First-principles data

Na2Ba4Mo2O11 (Amm2) was studied in DFT-HSE06, where its computed band gap equals 4.01 eV.
B2Ba2NiO6 (R-3m, no. 166) was studied in DFT-HSE06, where its computed band gap equals 5.17 eV.
AlO4RbSi (P63, no. 173) was studied in DFT-HSE06, where its computed band gap equals 6.38 eV.
Within DFT-HSE06, AlAuS2 (P2/c, no. 13) is found to have a computed band gap of 1.29 eV.
Cl5K2PbRb (Immm, no. 71) was studied in DFT-HSE06, where its computed band gap equals 3.98 eV.
MgCoSn2V3(PO4)6 (P1) was studied in r2SCAN+U, where its computed band gap equals 0.53 eV.
Br2Cl3IRb6 (C2/m, no. 12) was studied in DFT-HSE06, where its computed band gap equals 5.01 eV.
Be3(PO4)2·2H2O (C2/c, no. 15) was studied in DFT-HSE06, where its computed band gap equals 7.91 eV.
GeLiS3Sc (P21/m, no. 11) was studied in DFT-HSE06, where its computed band gap equals 1.84 eV.
Al20PrTi2 (Fd-3m, no. 227) was studied in DFT-r2SCAN (remark: 4f levels left out), where its computed band gap equals 0.00 eV. Measurements on it find a band gap of 0 eV (a metal, no gap).
OS2Sb2 (C2/m, no. 12) was studied in r2SCAN+rVV10, where its computed band gap equals 1.47 eV.
CrO6SbSr2 (I4/m, no. 87) was studied in DFT-HSE06, where its computed band gap equals 3.49 eV.
Tl-1212 Ba2Cu2O7PrTl was studied in DFT-HSE06 (remark: 4f levels left out), where its computed band gap equals 2.41 eV.
Ag2F6InNa (P21/c, no. 14) was studied in DFT-HSE06, where its computed band gap equals 3.62 eV.
Within DFT-r2SCAN, FeNiSi (P-62m, no. 189) is found to have a computed band gap of 0.00 eV.
AuBa4S3 (Pmmm, no. 47) was studied in DFT-HSE06, where its computed band gap equals 0.00 eV.
elpasolite Cl6Cs2LuNa was studied in DFT-HSE06, where its computed band gap equals 6.89 eV.
Within GW (G0W0 from r2SCAN), O3SrTi (Imma, no. 74) is found to have a computed band gap of 3.66 eV. When O3SrTi (perovskite) is measured, the band gap is 3.2 eV (indirect, approximate).
Within r2SCAN+rVV10, CsTl2AgTe2 (Pmc21) is found to have a computed band gap of 1.18 eV.
Within r2SCAN+rVV10, AsBaOSn (P63mc, no. 186) is found to have a computed band gap of 0.00 eV.
K2UGeS4 (P2/m) was studied in DFT-HSE06, where its computed band gap equals 2.35 eV.
Within DFT-HSE06, B2Ca2GeO7 (P-421m, no. 113) is found to have a computed band gap of 6.45 eV.
GeRu (Pnma, no. 62) was studied in DFT-HSE06, where its computed band gap equals 0.00 eV. In the lab, GeRu (B20 cubic, P213) shows a band gap of 0.15 eV (ceramic, electrical resistivity).
Within r2SCAN+rVV10, Na6Te4Zn (P63mc, no. 186) is found to have a computed band gap of 2.04 eV.
Within DFT-HSE06, CuICl2 (P-1) is found to have a computed band gap of 0.00 eV.
F8MoSn2 (P-1, no. 2) was studied in DFT-HSE06, where its computed band gap equals 2.21 eV.
InZn5Zr6 (Immm, no. 71) was studied in DFT-r2SCAN, where its computed band gap equals 0.00 eV.
Within DFT-HSE06, Ca2CoH5 (I4mm, no. 107) is found to have a computed band gap of 1.24 eV.
AsBi3La4 (Cmmm, no. 65) was studied in DFT-HSE06, where its computed band gap equals 0.00 eV.
Within DFT-HSE06, C4H8AgNO3S2 (P21/c, no. 14) is found to have a computed band gap of 3.88 eV.
Within DFT-HSE06, Cl6K2RbU (R3, no. 146) is found to have a computed band gap of 3.07 eV.
K2Nb5O15Y (Cmmm, no. 65) was studied in DFT-HSE06, where its computed band gap equals 3.09 eV.